Calculated properties

With PBEsol, we obtain for LiPd2Sn (space group Fm-3m) a V/N of 15.3 A^3/atom. In experiments on it, the volume is 15.36 Å³/atom (diffraction).

Calculations on In2GaAlSbAs3 (space group Cm, #8) with MACE-MPA-0 (machine-learned potential) yield a V/N of 28.1 A^3/atom.

Calculations on rock-salt ZrN (space group Fm-3m, #225) with PBE yield a V/N of 12.1 A^3/atom. Experimentally, ZrN (Fm-3m) has a volume of 11.99 Å³/atom (diffraction).

Calculations on KLiMn3O6 (space group C2) (at 4 GPa) with SevenNet-0 (machine-learned potential) yield a V/N of 11.9 A^3/atom.